TiMo2PtS8 [P3m1]
functional: DFT (LDA)
remark: doubtful
density of states within about 0.4 eV of the Fermi energy: 0.326 states/eV per atom

Hf2TiVO8 [C2/m], -2.4% biaxial strain in the (001) plane, other dimensions held
functional: DFT-PBE
remark: doubtful
density of states within about 0.4 eV of the Fermi energy: 0.252 states/eV per atom
degree of spin polarisation around EF: 98.06 %

TaTi2C2Si [P-6m2], +0.8% uniaxial strain along [11-20]
functional: DFT (LDA)
density of states within about 0.4 eV of the Fermi energy: 0.353 states/eV per atom
E_strain: 0.426 meV per atom
uniaxial stress σ (positive in tension): 2.012 GPa

niobium tungsten silicide (Nb4WSi) [P4/mcc]
functional: DFT-PBE
density of states within about 0.4 eV of the Fermi energy: 1.056 states/eV per atom

Nb4CN3 [P-6m2]
functional: r2SCAN+D3(BJ)-ATM
density of states within about 0.4 eV of the Fermi energy: 0.396 states/eV per atom

zirconium molybdenum nitride (ZrMo5N6) [C2/m]
functional: DFT (LDA)
density of states within about 0.4 eV of the Fermi energy: 0.397 states/eV per atom

zirconium titanium silicide (ZrTiSi4) [Pmmn], +1% biaxial strain in the (010) plane
functional: DFT-r2SCAN
density of states within about 0.4 eV of the Fermi energy: 0.253 states/eV per atom
E_strain: 2.318 meV per atom
average in-plane stress (tensile positive): 2.471 GPa

TeMoO6 [P2_1/m]
functional: rev-vdW-DF2
remark: doubtful
density of states within about 0.4 eV of the Fermi energy: 0.144 states/eV per atom

ErMg2 Laves phase
functional: DFT-PBEsol
density of states within about 0.4 eV of the Fermi energy: 2.351 states/eV per atom
degree of spin polarisation around EF: -65.97 %
maximum local spin moment: 2.424 μB
experiment: ordered moment 7.6 μB (for Er, 3.7 K, neutron powder diffraction)

molybdenum boride (Mo5B6) [Cmmm], +3% biaxial strain in the (001) plane
functional: DFT-PBEsol
remark: doubtful: the average over energy may be far from the value at the Fermi level itself, and can even change the other way
density of states within about 0.4 eV of the Fermi energy: 0.413 states/eV per atom

Ni8GeSi7 [Pm], +3% biaxial strain in the (100) plane
functional: DFT (LDA)
density of states within about 0.4 eV of the Fermi energy: 0.338 states/eV per atom

monoclinic Nb6C5 [C2/m], -2.4% biaxial strain in the (001) plane
functional: optB88-vdW
density of states within about 0.4 eV of the Fermi energy: 0.327 states/eV per atom

V6PN2 [P-31m], P-31m order with 33% unlike pairs
functional: MS2
density of states within about 0.4 eV of the Fermi energy: 0.714 states/eV per atom

hafnium titanium molybdenum nitride (HfTi2Mo3N6) [P3m1]
functional: DFT-PBEsol
density of states within about 0.4 eV of the Fermi energy: 0.395 states/eV per atom

tin bismuth telluride (SnBi2Te4) [Fmmm]
functional: DFT-PBE
density of states within about 0.4 eV of the Fermi energy: 0.456 states/eV per atom
energy relative to the I-4m2 ordering: 28.07 meV per atom

molybdenum rhenium oxide (MoRe2O9) [P4/mmm], -1% biaxial strain in the (100) plane
functional: DFT-PBEsol
remark: doubtful
density of states within about 0.4 eV of the Fermi energy: 0.163 states/eV per atom
E_strain: 6.202 meV per atom

B2 MnZn [Pm-3m]
functional: DFT (LDA)
density of states within about 0.4 eV of the Fermi energy: 0.758 states/eV per atom
maximum local spin moment: 3.167 μB
experiment: Mn0.50Zn0.50 (alloy, β1, CsCl type, Pm-3m): ordered moment 3.4 μB (for Mn, canted, total Mn moment, neutron diffraction)

β-disilver telluride, +1.6% biaxial strain in the (010) plane
functional: revPBE
remark: doubtful
density of states within about 0.4 eV of the Fermi energy: 0.075 states/eV per atom

CrMnB4 [Pmmm]
functional: DFT-r2SCAN
remark: not the ground state
density of states within about 0.4 eV of the Fermi energy: 0.345 states/eV per atom
degree of spin polarisation around EF: 10.06 %
maximum local spin moment: 2.123 μB

nickel indium selenide (Ni8In2Se) [P4/mmm], on the lattice of Pd8In2Se
functional: DFT-r2SCAN
remark: doubtful
density of states within about 0.4 eV of the Fermi energy: 0.973 states/eV per atom

TiV2NbO8 [C2/m], -0.5% biaxial strain in the (010) plane
functional: DFT-PBE
density of states within about 0.4 eV of the Fermi energy: 0.486 states/eV per atom
degree of spin polarisation around EF: 92.51 %
maximum local spin moment: 1.087 μB
E_strain: 0.648 meV per atom
average in-plane stress (tensile positive): -1.802 GPa

niobium zirconium titanium silicide (NbZrTi2Si8) [Amm2]
functional: DFT (LDA)
density of states within about 0.4 eV of the Fermi energy: 0.350 states/eV per atom

lead germanide (PbGe3) [P3m1], on the lattice of SnGe3
functional: DFT-PBEsol
density of states within about 0.4 eV of the Fermi energy: 0.191 states/eV per atom

niobium tungsten molybdenum silicide (NbW2MoSi8) [Cmmm]
functional: SCAN
remark: doubtful: the average over energy may be far from the value at the Fermi level itself, and can even change the other way
density of states within about 0.4 eV of the Fermi energy: 0.224 states/eV per atom

Ta2WMoSi8 [Cmm2]
functional: DFT-r2SCAN
density of states within about 0.4 eV of the Fermi energy: 0.229 states/eV per atom

AuAg9InSn [P4mm], +2% uniaxial strain along [001], other dimensions held
functional: DFT-PBEsol
density of states within about 0.4 eV of the Fermi energy: 0.292 states/eV per atom
E_strain: 2.754 meV per atom
uniaxial stress σ (positive in tension): 2.382 GPa

VTaO4 [I41md], +2% biaxial strain in the (001) plane, other dimensions held
functional: DFT-PBEsol
density of states within about 0.4 eV of the Fermi energy: 0.367 states/eV per atom
degree of spin polarisation around EF: 95.22 %
maximum local spin moment: 1.754 μB
average in-plane stress (tensile positive): 9.714 GPa

Ge3Ta5C5Sn3 [P3m1]
functional: rSCAN
density of states within about 0.4 eV of the Fermi energy: 0.504 states/eV per atom

Cu4Ga4S3Se5 [P3m1]
functional: PBE+D3(BJ)
density of states within about 0.4 eV of the Fermi energy: 0.417 states/eV per atom

tantalum molybdenum carbide (TaMo2C3) [P-6m2], +1.6% uniaxial strain along [0001]
functional: DFT-PBE
density of states within about 0.4 eV of the Fermi energy: 0.406 states/eV per atom
E_strain: 6.119 meV per atom
uniaxial stress σ (positive in tension): 11.31 GPa

SrEu [Cmmm]
functional: DFT-PBEsol
density of states within about 0.4 eV of the Fermi energy: 2.192 states/eV per atom
maximum local spin moment: 7.114 μB

intermetallic NbWAl10 [P312]
functional: DFT-PBEsol
remark: doubtful
density of states within about 0.4 eV of the Fermi energy: 0.306 states/eV per atom